First-principles data

Calculations on Sr2GaTaO6 (space group I4/m) with r²SCAN yield a computed energy band gap of 4.61 eV.
Calculations on cubic AcPd (space group Fm-3m) with GGA-PBE yield a magnetic moment per atom of 0.00 μB per atom.
Calculations on Ga-doped Ge (10^20.4 cm⁻³) grown at 400 °C with HSE (25% exact exchange in Si, 33% in Ge) defect energies with mass action (remark: an upper limit) yield a log10 of the compensating charge concentration in cm⁻³ of 12.
Calculations on tetragonal LiLuO2 (space group I41/amd) with HSE yield a computed energy band gap of 5.92 eV.
With r²SCAN, we obtain for alpha-molybdenum diboride an atomic volume of 8.7 Å3/atom. As measured, it has a volume of 8.36 Å³/atom (diffraction).
With our DFT code (PBEsol), we obtain for Si: silicon with 1 F and 2 Si added, structure ef6394 an E − E_initial of -0.76 eV.
Calculations on A15 Mo3Sn with r²SCAN yield an atomic volume of 16.5 Å3/atom.
With r²SCAN, we obtain for the (0 1 1) surface of orthorhombic WFeP (space group Pnma) a surface energy of 2.14 J/m².
Calculations on the (101) surface of Ti2Rh (space group I4/mmm) with r2SCAN+rVV10 yield a surface energy of 2.74 J/m².
With HSE, we obtain for Ra2Sc2O5 (space group Ima2) a computed direct band gap of 3.60 eV.
With r2SCAN+rVV10, we obtain for Ta3N4H (space group R-3m) a formation energy from the elements of -0.95 eV per atom.
Calculations on orthorhombic Th2Si3Te (space group Ama2) with r2SCAN+rVV10 yield a calculated density of 7.64 g cm⁻³, an energy relative to competing phases of 66 meV per atom, a cohesive energy (E_coh) of 5.76 eV per atom and a DOS(E_F) of 0.25 per eV per atom.
Calculations on tetragonal strontium oxyorthosilicate (Sr3SiO5) (space group I4/mcm) with r²SCAN yield a donor level depth E_C − E_D (hydrogenic model) of 27.85 meV, a donor Bohr radius of 13.8 Å and a static dielectric constant for point-charge screening of 18.7.
With r²SCAN, we obtain for calcite lutetium orthoborate (space group R-3c) an atomic volume of 11.3 Å3/atom. In experiments on it, the volume is 11.31 Å³/atom (diffraction).
With r²SCAN, we obtain for tetragonal FeRu3Si4 (space group P4/mmm) a calculated density of 8.25 g cm⁻³, a cohesive energy (E_coh) of 5.81 eV per atom and a DOS(E_F) of 0.204 per eV per atom.
With r²SCAN, we obtain for tetragonal ZrNbSn (space group I4/mmm) a calculated density of 7.89 g cm⁻³, a cohesive energy (E_coh) of 5.59 eV per atom and a DOS(E_F) of 0.502 per eV per atom.
With r²SCAN, we obtain for triclinic YSiAs2F13 (space group P1) a calculated density of 3.67 g cm⁻³, an energy relative to competing phases of 80 meV per atom and a cohesive energy (E_coh) of 4.58 eV per atom.
Calculations on orthorhombic beryllium dihydroxide (Be(OH)2) (space group Cmc21) with r2SCAN+rVV10 yield a calculated density of 2.08 g cm⁻³, an energy relative to competing phases of 67 meV per atom and a cohesive energy (E_coh) of 4.64 eV per atom. Experiment gives Be(OH)2 (P212121) a cohesive energy of 517.98 kcal/mol (single crystal, atomization enthalpy at 298.15 K). Experiment gives Be(OH)2 (behoite (β), P212121) a density of 1.924 g/cm³ (synthetic).
With VASP (PBEsol), we obtain for hydrogen in rhodium with 100 ppm of palladium at 155°C a trap binding energy E_b of 0.0377 eV, a log₁₀ of the apparent diffusion constant in m²·s⁻¹ of -12.83, a log10 of the apparent solubility constant in mol/(m³ Pa^(1/2)) of -1.33 and a log₁₀[Φ/(mol m⁻¹ s⁻¹ Pa^(−1/2))] of -14.15.
Calculations on triclinic SrPbSnF6 (space group P-1) with r2SCAN+rVV10 yield a magnetic moment per atom of 0.00 μB per atom.
With r2SCAN+rVV10 (on a learned potential's structures, which DFT didn't relax again where its forces were small, with any size correction from that potential's own relaxations), we obtain for K2CaF4 (space group Pbam) (ion: Ca, by: vacancy, directions: 1) a Ca migration energy E_m (vacancy mechanism) of 1.45 eV.
Calculations on PtBiSb (space group P213) with r2SCAN+rVV10 yield a computed energy band gap of 0.00 eV.
With r²SCAN, we obtain for CaTiF6 (space group R-3) a magnetic moment per atom of 0.00 μB per atom.
With r2SCAN+rVV10, we obtain for CsCl-type CaPd a magnetic moment per atom of 0.00 μB per atom.